* spinel cadmium thiochromite: PBEsol+U maximum atom-resolved spin moment 2.940 Bohr magnetons [experiment: ordered moment = 3 μB (normal cubic spinel, single crystal, for Cr, 2 K, SQUID magnetometry)]
* orthorhombic VW [Cmmm], (001) biaxial strain, ε<sub>∥</sub> = +2%, ε<sub>⊥</sub> = 0: revPBE theoretical E<sub>g</sub> 0.00 eV
* orthorhombic AgAlCuPt [Pmmm], (001) plane strained biaxially by +2%: PBE+SOC density of states within about 0.2 eV of the Fermi energy 0.388 states/eV per atom, ⟨v<sub>F</sub>⟩ 6.536 10⁵ m/s
* zircon-type LuPO4 [I41/amd]: DFT-r2SCAN (remark: doubtful: it includes the strain energy of another functional's geometry) formation energy per atom -3.31 eV per atom [experiment: formation enthalpy = -1956 kJ/mol (powder, 298.15 K, oxide-melt solution calorimetry)]
* tetragonal Al<sub>2</sub>BaO<sub>6</sub>Ti [P4/mmm]: PET-OMat-S (machine-learned potential) V/N 10.6 A^3/atom
* NaF [Pm-3m]: DFT-PBEsol theoretical E<sub>g</sub> 5.55 eV [experiment: NaF (NaCl structure, Fm-3m): band gap = 11.6 eV]
* monoclinic ordered Si<sub>0.5</sub>Ge<sub>0.25</sub>Sn<sub>0.25</sub> [Cm], shear strain of +1.8% between the [010] and [100] directions: GFN1-xTB (tight binding) (remark: doubtful: the cells may differ in a second way, such as a distortion that only some of them made, so their differences needn't come from the stated change) strain energy 0.088 meV/atom, stress in shear 0.374 GPa
* orthorhombic manganese(II) selenate [Cmcm], ferromagnetic (001) planes stacked antiferromagnetically: DFT-PBE maximum atom-resolved spin moment 4.011 Bohr magnetons, ΔE vs. FM start -43.86 meV per Mn atom [experiment: MnSeO4 (α, NiSO4 type, Cmcm): ordered moment = 4.76 μB (for Mn, 5 K, neutron diffraction)]
* 4H-ZnS [P63mc], started as P63mc: HSEsol theoretical E<sub>g</sub> 3.37 eV [experiment: band gap = 3.85 eV (4H)]
* PbHgTe2 [R3m], +1.2% biaxial strain in the (0001) plane: DFT (LDA) conduction-band effective mass 0.26 mₑ
* tetragonal ordered AlSb<sub>0.5</sub>As<sub>0.5</sub> [P-4m2]: DFT-PBE formation energy per atom -0.30 eV per atom
* trigonal Co<sub>3</sub>Cu [P-3m1], (11-20) plane strained biaxially by +1.5%: DFT-PBEsol V/N 10.8 A^3/atom
* tetragonal BrCsITl [P4/mmm]: DFT-PBE lowest optical phonon frequency at Γ (imaginary shown as negative) -42.89 cm⁻¹, average high-frequency dielectric constant 3.525
* rock-salt germanium(II) sulfide [Fm-3m], under 15 GPa pressure: SCAN (remark: without LO-TO splitting) maximum zone-center phonon frequency (no LO-TO splitting) 53 cm⁻¹
* CdZnTe2 [R3m], +2% uniaxial strain along [11-20]: DFT-PBE theoretical direct band gap 0.565 eV
* rock-salt barium monotelluride, -4.5% uniaxial deformation along [111]: DFT-PBEsol V/N 41.7 A^3/atom [experiment: unstrained BaTe (Fm-3m): volume = 42.62 Å³/atom (diffraction)]
* rhombohedral ordered MgS<sub>0.6</sub>Se<sub>0.2</sub>Te<sub>0.2</sub> [R3m]: DFT-PBEsol calculated density 2.799 g cm⁻³, average nearest-neighbor distance ⟨d<sub>NN</sub>⟩ 2.498 Å, lattice constant a 4.135 Å, c-axis lattice parameter 50.98 Å, mean Mg-site bond distance (CN = 4) 2.543 Å
* trigonal trigermanium tetranitride [P31c]: PBE+D3 theoretical direct band gap 2.004 eV
* trigonal HgPbS<sub>3</sub>Zn [P3m1]: GLLB-SC conduction-band effective mass 0.23 mₑ
* Sc2GaN3 [P-3m1], -1.2% biaxial strain in the (0001) plane: LAK conduction-band effective mass 0.44 mₑ
* orthorhombic O<sub>4</sub>SnW [Pnna], (100) plane strained biaxially by +1%: DFT-PBEsol longest Sn bond length in the first coordination shell 2.352 Å, strain along the (100) plane normal -0.568 %
* tetragonal Ba<sub>2</sub>O<sub>6</sub>SnZr [P4/mmm]: rigid-ion Morse (force field) V/N 14.4 A^3/atom
* monoclinic AuS<sub>2</sub>Sb [C2/m], under 1 GPa pressure: DFT-PBE V/N 21.6 A^3/atom
* trigonal S<sub>2</sub>Se<sub>2</sub>SnTi [P3m1], (0001) biaxial strain, ε<sub>∥</sub> = +1%, ε<sub>⊥</sub> = 0: rVV10 strain energy 2.076 meV/atom, average in-plane stress (σ<sub>xx</sub> + σ<sub>yy</sub>)/2 (tensile > 0) 1.386 GPa
* SrCaTi2O6 [P4/mmm]: DFT-PBE conduction-band effective mass 0.57 mₑ
* rhombohedral molybdenum(IV) selenide [R3m], in the MoS<sub>2</sub> lattice: rVV10 (remark: without LO-TO splitting) maximum zone-center phonon frequency (no LO-TO splitting) 347 cm⁻¹ [experiment: MoSe2 (2H, P63/mmc): highest zone-centre phonon = 353 cm⁻¹ (few layers, film, 2 layers, 300 K, confocal Raman)]
* rhombohedral ordered GaP<sub>0.25</sub>As<sub>0.75</sub> [R3m], -1.5% uniaxial deformation along [0001]: DFT-PBE V/N 22.8 A^3/atom
* orthorhombic ordered Sn<sub>0.2</sub>Si<sub>0.8</sub>C [Imm2]: DFT-PBEsol (remark: doubtful) average high-frequency dielectric constant 7.727, directionally averaged long-wavelength refractive index 2.780
* HfZrO4 [R-3m]: HSEsol theoretical direct band gap 5.223 eV
* triclinic ordered GaP<sub>0.25</sub>As<sub>0.25</sub>Sb<sub>0.5</sub> [P1], +0.75% uniaxial deformation along [100]: DFT-PBE longest Ga bond length in the first coordination shell 2.708 Å, strain averaged over the two transverse directions -0.165 %
* monoclinic As<sub>2</sub>Fe<sub>2</sub>H<sub>2</sub>O<sub>10</sub>Pb [C2/m], ferromagnetic (110) planes stacked antiferromagnetically: DFT-r2SCAN maximum atom-resolved spin moment 3.883 Bohr magnetons
* tetragonal ordered Hf<sub>0.2</sub>Zr<sub>0.8</sub>O<sub>2</sub> [I4/mmm], (001) plane strained biaxially by -1.5%: DFT-PBEsol lattice constant a 3.523 Å, c-axis lattice parameter 25.45 Å, calculated density 7.399 g cm⁻³, average nearest-neighbor distance ⟨d<sub>NN</sub>⟩ 2.171 Å, minimum first-shell distance around O 2.163 Å, longest O bond length in the first coordination shell 2.176 Å